First-principles data

Calculations on monoclinic Cu5Ni (C2/m) with DFT (PBEsol) yield a volume of 11 Å³ per atom.

With DFT (PBE), we obtain for tetragonal K2SeBr6 (I4/mmm) a volume of 34 Å³ per atom. Experiment gives K2SeBr6 (Fm-3m) a volume of 30.91 Å³/atom (diffraction).

Calculations on orthorhombic TaRuO4 (Cmmm) with DFT (PBEsol) yield a volume of 11 Å³ per atom.

With PET-OMAD-S (machine-learned potential), we obtain for tetragonal ordered PbTe0.5Se0.5 (P4/mmm) a volume of 31 Å³ per atom.

With MACE-MPA-0 (machine-learned potential), we obtain for alpha-MoB2 (P6/mmm) a volume of 9 Å³ per atom. In the lab, it shows a volume of 8.14 Å³/atom (diffraction).

With DFT (PBE), we obtain for TaNbBi2 (Imm2) a volume of 23 Å³ per atom.

With MACE-MPA-0 (machine-learned potential), we obtain for rhombohedral GaBP2 (R3m) a volume of 16 Å³ per atom.

With PET-OMat-S (machine-learned potential), we obtain for trigonal Cs3As2I9 (P-3m1) a volume of 46 Å³ per atom.

Calculations on trigonal MgSiN2 (P3m1) with r2SCAN+D3(BJ)-ATM yield a volume of 11 Å³ per atom.

With MEAM (force field), we obtain for hexagonal AlTi (P-6m2) a volume of 17 Å³ per atom.

Calculations on orthorhombic SrTe2O6 (Cmcm) with r2SCAN meta-GGA yield a volume of 14 Å³ per atom.

With PET-OMat-S (machine-learned potential), we obtain for tetragonal CuMnAl2 (P4/mmm) a volume of 13 Å³ per atom.

Calculations on orthorhombic MgSn2O3 (Cmme) with DFT-LDA yield a volume of 17 Å³ per atom.

Calculations on orthorhombic Pd2Pt4Si3 (Amm2) with PET-OMat-S (machine-learned potential) yield a volume of 15 Å³ per atom.

Calculations on hexagonal BP (P63/mmc) with rev-vdW-DF2 yield a volume of 16 Å³ per atom. When BP (F-43m) is measured, the volume is 11.77 Å³/atom (diffraction).

Calculations on orthorhombic W2Ta (Fmmm) with PET-OMat-S (machine-learned potential) yield a volume of 17 Å³ per atom.

With PET-OMat-S (machine-learned potential), we obtain for orthorhombic TiHfN (Pmn21) a volume of 14 Å³ per atom.

Calculations on orthorhombic ZnCd2Te3 (Imm2) with bond-order (force field) yield a volume of 32 Å³ per atom.

With PET-MAD-S 1.6+D3(BJ) (machine-learned potential), we obtain for tetragonal SnTiSi2S8 (P-42m) a volume of 23 Å³ per atom.

With DFT (PBE), we obtain for rocksalt AgBr a volume of 25 Å³ per atom. Experiment gives it a volume of 24.04 Å³/atom (diffraction).

With PET-OMat-S (machine-learned potential), we obtain for orthorhombic CdAu2NaGe2 (Imm2) a volume of 21 Å³ per atom.

Calculations on Cu2Al5 (P-1) with EAM (force field) (remark: doubtful) yield a volume of 14 Å³ per atom.

Calculations on monoclinic SnTiPbBaO6 (Pm) with LAK yield a volume of 14 Å³ per atom.

Calculations on cubic InY3N4 (Pm-3m) with rev-vdW-DF2 yield a volume of 14 Å³ per atom.

With MACE-MPA-0 (machine-learned potential), we obtain for trigonal K2TeO3 (P-3) a volume of 21 Å³ per atom. In experiments on it, the volume is 20.11 Å³/atom (diffraction).

Calculations on Ag2P2Te5S (C2) with PET-OMat-S (machine-learned potential) (remark: doubtful: it relaxed to a cell whose proportions differ from the given one's by over 8%) yield a volume of 29 Å³ per atom.

With r2SCAN meta-GGA, we obtain for monoclinic Al3Ga2Sc3N8 (Pm) a volume of 12 Å³ per atom.

Calculations on rhombohedral ScBS3 (R-3c) with DFT (PBE) yield a volume of 19 Å³ per atom.

With DFT (PBEsol), we obtain for 4H-ZnS a volume of 19 Å³ per atom. Measurements on ZnS (P63mc) find a volume of 19.81 Å³/atom (4-layer polytype, diffraction).

With DFT (PBE), we obtain for tetragonal ordered Sn0.25Si0.75 (P-4m2) a volume of 24 Å³ per atom.

With MACE-MPA-0 (machine-learned potential), we obtain for monoclinic Pt4CrV (C2/m) (remark: not the ground state) a volume of 15 Å³ per atom.

Calculations on wurtzite SnC (P63mc) with DFT (PBEsol) yield a volume of 16 Å³ per atom.